Computed values

crystal, symmetry, case, functional, remark, result, expt.
MnCo3Ga2, P-3m1, -, LDA, -, net spin moment 0.7 Bohr magnetons per atom, -
V10Cr, "C2/m, monoclinic", -, MACE-MPA-0 (machine-learned potential), without LO-TO splitting, highest phonon wavenumber at q = 0 (without LO–TO splitting) 269 cm-1, -
chalcopyrite CuBSe2, -, -1.5% biaxial strain in the (001) plane, HSE06, -, average volume per atom 17 Å³/atom, -
RuSi, "P6_3/mmc, hexagonal", -, GW (G0W0@PBEsol), -, density of states within about 0.2 eV of the Fermi energy 0.522 states/eV per atom, -
Lu2C, "R-3m, rhombohedral", -, PBEsol, -, crystallographic density Dx 10.05 g cm⁻³; average distance from each atom to its closest neighbor 2.379 angstrom; lattice parameter a 3.453 angstrom; c 17.37 angstrom; mean Lu-site bond distance (CN = 3) 2.379 angstrom, -
Mg3Sn5, Pmmm, on the lattice of In3Sn5, r2SCAN+rVV10, doubtful, density of states within about 0.2 eV of the Fermi energy 0.421 states/eV per atom, -
RbTe, "P-62m, hexagonal", at 1 GPa, r²SCAN, -, average volume per atom 45 Å³/atom, -
CdZn3Te4, "I-42m, tetragonal", -, HSE06, -, theoretical minimum direct energy gap 1.928 eV, -
CrFe2Ni5, "I4/mmm, tetragonal", -3% biaxial strain in the (001) plane, PBEsol+SOC, doubtful, net spin moment 0.6 Bohr magnetons per atom, -
Ta8GaP3, "P422, tetragonal", -, SevenNet-l3i5 (machine-learned potential), -, polycrystalline shear modulus in the Voigt-Reuss-Hill approximation 71.06 GPa; aggregate Young's modulus Y (VRH) 191.1 GPa; c11 294.6 GPa; c12 158.9 GPa; c13 172.1 GPa; c33 253.4 GPa, -
Zr4Cd, "C2/m, monoclinic", -, PBEsol, -, density of states within about 0.2 eV of the Fermi energy 1.064 states/eV per atom, -
Ti2Ni4InGa, "P4/mmm, tetragonal", -, PET-OMat-S (machine-learned potential), -, polycrystalline shear modulus in the Voigt-Reuss-Hill approximation 38.21 GPa; aggregate Young's modulus Y (VRH) 105.3 GPa; c11 194.3 GPa; c12 111.3 GPa; c13 129.7 GPa; c33 170.9 GPa, -
PbSi5, "Fmm2, orthorhombic", -, TASK, -, density of states within about 0.4 eV of the Fermi energy 0.063 states/eV per atom, -
Ga6As3Sb2Bi, "C2/m, monoclinic", -, r²SCAN, -, mean Ga-site bond distance (CN = 6) 2.800 angstrom, -
Ga3Al5N7P, P3m1, -, OFR2, -, average volume per atom 12 Å³/atom, -
Sb2Se3, R-3m, at 2 GPa, SG4, -, average volume per atom 23 Å³/atom, Sb2Se3 (Pnma) at ambient pressure: volume = 27.09 Å³/atom (diffraction)
CoAg2Ni6Cu6, "Fmm2, orthorhombic", at 2 GPa, PBEsol, -, net spin moment 0.3 Bohr magnetons per atom, -
Cs3Ag2I, "P4/mmm, tetragonal", "+3% uniaxial strain along [100], other dimensions held", PBEsol+D3, -, theoretical minimum direct energy gap 1.179 eV, -
LiSc4Co2, "R-3m, rhombohedral", on the lattice of LiSc4Ir2, r²SCAN, -, density of states within about 0.2 eV of the Fermi energy 0.941 states/eV per atom; c11 71.88 GPa; c12 47.72 GPa; c13 60.34 GPa; c33 61.34 GPa; c44 31.53 GPa, -
LiBi2NbO6, "P2_1/c, monoclinic", -, HSE06, -, theoretical band-gap energy 3.4 eV, -
Sn2Pb2SSe3, "P3m1, trigonal", at 3 GPa, TASK, -, directionally averaged hole effective mass (harmonic mean) 0.233 m₀, -
WRh2, "I4/mmm, tetragonal", -, HSE12s, -, c13 196.8 GPa; c33 495.6 GPa; c44 170.4 GPa; polycrystalline Poisson's ratio ν (Hill average) 0.289; polycrystalline longitudinal elastic wave velocity vl 5.722 km s⁻¹; vt (polycrystal) 3.116 km s⁻¹, -
BaCaRh4In2, P2/m, -, r²SCAN, -, density of states within about 0.2 eV of the Fermi energy 0.705 states/eV per atom, -
KCl2, "C2/m, monoclinic", -, HSE06+D3(BJ), -, theoretical minimum direct energy gap 3.856 eV, -
Pt2GeSn, Fdd2, -, MACE-MPA-0 (machine-learned potential), -, bulk modulus K 123 GPa, -
NaBiTi2O6, "C2/m, monoclinic", -, LDA, doubtful: it includes the strain energy of another functional's geometry, enthalpy of formation -2.7 eV/atom, -
Ir2AgCu3Al2, "R3m, rhombohedral", -, r²SCAN, -, lattice parameter a 4.246 angstrom; c 20.52 angstrom; crystallographic density Dx 11.46 g cm⁻³; average distance from each atom to its closest neighbor 2.520 angstrom; shortest Ag nearest-neighbour distance 2.548 angstrom; longest Ag–X distance (X = first-shell neighbor) 2.621 angstrom, -
Ba2SrFe3O9, P-3m1, -, PBEsol, -, density of states within about 0.4 eV of the Fermi energy 0.245 states/eV per atom; spin polarization near the Fermi level -28.11 %; largest single-site spin moment (m_max) 2.762 Bohr magnetons, -
KNbS3, Amm2, -, PET-OMAD-S (machine-learned potential), -, enthalpy of formation -1.0 eV/atom, -
In4B2As5Sb, "P3m1, trigonal", -, BEEF-vdW, -, lowest q = 0 optical phonon frequency ν_opt (minus sign if imaginary) 24.33 cm-1, -
Fe2NiPt, "P4/mmm, tetragonal", -, LDA, -, average volume per atom 12 Å³/atom, -
NbRuO4, "Cmmm, orthorhombic", -, PBEsol+DMFT, -, max. long-lived d moment (PM state) 0.860 Bohr magnetons; largest instantaneous d-shell moment m_inst 1.391 Bohr magnetons, -